{"formula": "hafnium germanate (HfGeO4)", "sg": "C2/m, No. 12", "xc": "DD-r²SCANH", "calculated smallest direct gap [eV]": 7.109}
{"formula": "In5AlSb6", "sg": "P3m1, No. 156", "xc": "PBEsol", "formation energy [eV per atom]": -0.1}
{"formula": "hexagonal yttrium disilicide", "case": "under uniaxial strain of +1.6% in the [0001] direction", "observed": "unstrained YSi2 (P6/mmm): volume 17.53 Å³/atom (diffraction)", "xc": "PBEsol", "average volume per atom [Å^3/atom]": 19}
{"formula": "D022 tantalum trialuminide", "sg": "I4/mmm, No. 139", "case": "-1.5% biaxial strain parallel to (100), zero out-of-plane strain", "xc": "EAM (force field)", "E_strain [meV/atom]": 5.085, "average of the two in-plane principal stresses (tension taken as positive) [GPa]": -3.363}
{"formula": "SnSeTe", "sg": "P-3m1, No. 164", "case": "(0001) in-plane biaxial strain of -3%", "xc": "LDA", "electronic density of states near the Fermi level (within about 0.2 eV) [states/eV per atom]": 0.473, "average of the two in-plane principal stresses (tension taken as positive) [GPa]": -0.273}
{"formula": "Sn2Si3", "sg": "Cm, No. 8", "xc": "PET-OMat-S (machine-learned potential)", "softest optical mode frequency at q = 0 (negative if unstable) [cm^-1]": 44.16}
{"formula": "wurtzite-stannite MgCu2SiSe4", "observed": "volume 21.98 Å³/atom (293 K, diffraction)", "xc": "r²SCAN+D3(BJ)-ATM", "average volume per atom [Å^3/atom]": 22}
{"formula": "SbBP2", "sg": "P3m1, No. 156", "xc": "PBEsol", "average volume per atom [Å^3/atom]": 18}